Crystal, Space group, experiment, Theory, Remark, Result
RbGdO2, R-3m, -, hybrid DFT (HSE06), -, computed Eg^dir 5.01 eV; computed Eg (with SOC) 4.93 eV
BiAsO4, P21/m, -, hybrid DFT (HSE06), -, computed Eg^dir 5.03 eV
orthorhombic BeGa2Se4, Pmn2_1, -, r²SCAN+rVV10, -, computed Eg^dir 1.99 eV
carbon dioxide phase I, -, -, hybrid DFT (HSE06), -, computed Eg^dir 8.73 eV
orthorhombic SrTeSe3, Pnma, -, hybrid DFT (HSE06), -, computed Eg^dir 0.56 eV
orthorhombic GePBr, Pnma, -, hybrid DFT (HSE06), -, computed Eg^dir 2.87 eV
RuAl2, I4/mmm, "RuAl2 (Fddd): band gap 0.3 eV (polycrystal, 95% dense, Arrhenius fit of resistivity above 500 K)", hybrid DFT (HSE06), -, computed Eg^dir 1.18 eV; computed Eg (with SOC) 0.46 eV
tetragonal lead titanium oxide, P4mm, -, hybrid DFT (HSE06), -, computed Eg^dir 3.56 eV
trigonal Cs2InRhTe2Se2, P-3m1, -, hybrid DFT (HSE06), -, computed Eg^dir 1.08 eV; computed Eg (with SOC) 0.73 eV
LaNdCu2O2Se2, Pmma, -, hybrid DFT (HSE06), 4f levels left out, computed Eg^dir 2.56 eV; computed Eg (with SOC) 2.49 eV
Sb6As8Te21, P31c, -, hybrid DFT (HSE06), -, computed Eg^dir 0.82 eV
tetragonal CuAlSn2As4, I-4, -, hybrid DFT (HSE06), -, computed Eg^dir 0.61 eV; computed Eg (with SOC) 0.51 eV